Simulation summary

When monoclinic CuMo₂Br₃Cl₄ (P2₁/m) is calculated with r2SCAN, the maximum on-site magnetic moment is 1.76 Bohr magnetons, the magnetization is 0.00 T and the energy by which FM order is favored over the best competing order is -534 meV per magnetic atom.

We ran r2SCAN on orthorhombic thorium cobalt boride ThCo₂B₆ (Immm) and found that its maximum on-site magnetic moment is 0.51 Bohr magnetons, its magnetization is 0.16 T, its spin polarization ratio at the Fermi energy (absolute value) is 3 % and its energy by which FM order is favored over the best competing order is 7 meV per magnetic atom.

When triclinic thallium titanium fluoride Tl₂Ti₂F₉ (P1) is calculated with r2SCAN+U, the maximum on-site magnetic moment is 0.65 Bohr magnetons, the magnetization is 0.05 T and the energy by which FM order is favored over the best competing order is 1 meV per magnetic atom.

When tetragonal GdCu₂I₄Br (I4/m) is calculated with r2SCAN+rVV10, the maximum on-site magnetic moment is 6.97 Bohr magnetons, the magnetization is 0.00 T and the energy by which FM order is favored over the best competing order is -1 meV per magnetic atom.

When tetragonal thallium copper palladium oxide Tl₂Cu₂PdO₄ (I4/mmm) is calculated with r2SCAN+rVV10, the maximum on-site magnetic moment is 0.46 Bohr magnetons, the magnetization is 0.00 T, the spin polarization ratio at the Fermi energy (absolute value) is 0.0 % and the energy by which FM order is favored over the best competing order is -53 meV per magnetic atom.

We ran r2SCAN on URhIn (P-62m) and found that its maximum on-site magnetic moment is 2.27 Bohr magnetons, its magnetization is 0.00 T, its spin polarization ratio at the Fermi energy (absolute value) is 0.0 % and its energy by which FM order is favored over the best competing order is -34 meV per magnetic atom.

When alpha-sodium ferrite is calculated with r2SCAN+U, the maximum on-site magnetic moment is 4.03 Bohr magnetons, the magnetization is 0.00 T and the energy by which FM order is favored over the best competing order is -1.2 meV per magnetic atom. Experimentally, it has a saturation moment per atom of 1.25 μB (in a saturating field, pulsed-field magnetization to 25 T). Experimentally, NaFeO2 (β, Pna21) has an ordered moment of 4.2 μB (for Fe, 290 K).

We ran PBEsol on rhombohedral cadmium manganese oxide Cd₂Mn₃O₈ (R3̄m) and found that its maximum on-site magnetic moment is 2.42 Bohr magnetons, its magnetization is 0.00 T and its energy by which FM order is favored over the best competing order is -2 meV per magnetic atom.

We ran PBE on wurtzite manganous oxide (P6₃mc) and found that its maximum on-site magnetic moment is 3.68 Bohr magnetons, its magnetization is 0.00 T and its energy by which FM order is favored over the best competing order is -347 meV per magnetic atom. In the lab, MnO (phase not stated) shows an ordered moment of 4.58 μB (for Mn, type-II antiferromagnetic phase).

We ran r2SCAN+U on cubic potassium silver iron fluoride K₂AgFeF₆ (Fm3̄m) and found that its maximum on-site magnetic moment is 4.05 Bohr magnetons, its magnetization is 0.00 T and its energy by which FM order is favored over the best competing order is -8 meV per magnetic atom.

We ran r2SCAN+U on tetragonal strontium iron technetium oxide Sr₂FeTcO₆ (I4/m) and found that its maximum on-site magnetic moment is 3.94 Bohr magnetons, its magnetization is 0.29 T, its spin polarization ratio at the Fermi energy (absolute value) is 100 % and its energy by which FM order is favored over the best competing order is -150 meV per magnetic atom.

When monoclinic Gd₄BiO₄Br (C2/m) is calculated with r2SCAN+rVV10, the maximum on-site magnetic moment is 6.84 Bohr magnetons, the magnetization is 0.00 T, the spin polarization ratio at the Fermi energy (absolute value) is 0.0 % and the energy by which FM order is favored over the best competing order is -6.1 meV per magnetic atom.

We ran r2SCAN+U on Ni5Pt2O10 (C2/m) and found that its maximum on-site magnetic moment is 1.68 Bohr magnetons, its magnetization is 0.00 T and its energy by which FM order is favored over the best competing order is -52 meV per magnetic atom.

When Cs2AgCrCl6 (Fm-3m) is calculated with r2SCAN+rVV10, the maximum on-site magnetic moment is 2.75 Bohr magnetons, the magnetization is 0.00 T and the energy by which FM order is favored over the best competing order is -4 meV per magnetic atom.

We ran PBE on tetragonal barium gadolinium palladium oxide BaGd₂PdO₅ (P4/mbm) and found that its maximum on-site magnetic moment is 6.77 Bohr magnetons, its magnetization is 0.00 T and its energy by which FM order is favored over the best competing order is -4 meV per magnetic atom.

When cubic copper zinc oxide Cu₂ZnO₄ (Fd3̄m) is calculated with r2SCAN, the maximum on-site magnetic moment is 1.03 Bohr magnetons and the magnetization is 0.66 T.

We ran r2SCAN on rhombohedral Gd₂Pt₁₅In₃ intermetallic (R3̄m) and found that its maximum on-site magnetic moment is 7.00 Bohr magnetons, its magnetization is 0.49 T, its spin polarization ratio at the Fermi energy (absolute value) is 1 % and its energy by which FM order is favored over the best competing order is -3 meV per magnetic atom.

We ran r2SCAN+U on orthorhombic lithium manganese scandium oxide LiMn₂ScO₄ (Cmmm) and found that its maximum on-site magnetic moment is 4.22 Bohr magnetons, its magnetization is 0.00 T and its energy by which FM order is favored over the best competing order is -66 meV per magnetic atom.

We ran r2SCAN on cubic CeAu₂Cd intermetallic (Fm3̄m) and found that its maximum on-site magnetic moment is 0.98 Bohr magnetons, its magnetization is 0.15 T, its spin polarization ratio at the Fermi energy (absolute value) is 16 % and its energy by which FM order is favored over the best competing order is 0.0 meV per magnetic atom.

We ran r2SCAN on HfFeCo (Imma) and found that its maximum on-site magnetic moment is 2.51 Bohr magnetons, its magnetization is 0.80 T and its spin polarization ratio at the Fermi energy (absolute value) is 32 %.

We ran r2SCAN on orthorhombic cobalt hydride Co₅H (C222₁) and found that its maximum on-site magnetic moment is 1.79 Bohr magnetons, its magnetization is 1.81 T, its spin polarization ratio at the Fermi energy (absolute value) is 61 % and its energy by which FM order is favored over the best competing order is 123.1 meV per magnetic atom.

We ran r2SCAN+U on tetragonal iron rhodium oxide FeRh₂O₆ (P4₂/mnm) and found that its maximum on-site magnetic moment is 3.87 Bohr magnetons, its magnetization is 0.00 T, its spin polarization ratio at the Fermi energy (absolute value) is 0.0 % and its energy by which FM order is favored over the best competing order is -22 meV per magnetic atom.

We ran r2SCAN on Ba2AgWO6 (I4/mmm) and found that its maximum on-site magnetic moment is 0.32 Bohr magnetons, its magnetization is 0.05 T, its spin polarization ratio at the Fermi energy (absolute value) is 16 % and its energy by which FM order is favored over the best competing order is 6 meV per magnetic atom.

When hexagonal manganese monotelluride (P6₃/m) is calculated with PBEsol (remark: the magnetic order is undecided), the maximum on-site magnetic moment is 1.18 Bohr magnetons, the magnetization is 0.00 T, the spin polarization ratio at the Fermi energy (absolute value) is 0.0 % and the energy by which FM order is favored over the best competing order is -1 meV per magnetic atom. Measurements on MnTe (NiAs type, P63/mmc) find an ordered moment of 5 μB (for Mn).